Simulation summary

Compound  Space group  System  Method  Remark  Result  expt.
(010)-oriented Ga$_3$P$_2$As surface  Cm, monoclinic  slab thickness = 11.7 Å  DFT-LDA  -  electron affinity χ 4.41 eV  -
(11$\bar{2}$0)-oriented TiSiC$_2$ surface  P3m1, trigonal  slab thickness = 8.1 Å  DFT (PBEsol)  -  electron affinity χ 3.40 eV  -
BaSi (barium monosilicide)  Cmcm, orthorhombic  -  DFT (PBEsol)  -  cell parameter a 4.975 Å; unit-cell parameter b 11.95 Å; c-axis length 4.089 Å; mass density 4.521 g/cm^3; ⟨d$_{NN}$⟩ 2.920 Å; shortest interatomic contact 2.472 Å  a = 5.028, b = 11.929, c = 4.131 Å (diffraction, on the paper's own axes), density = 4.433 g/cm³ (X-ray)
Cu3Au-type PtCu$_3$  -  Au$_{Cu}$, 1 in every 24 substituted  r2SCAN meta-GGA  doubtful: it includes the strain energy of another functional's geometry  substitutional energy 0.30 eV  -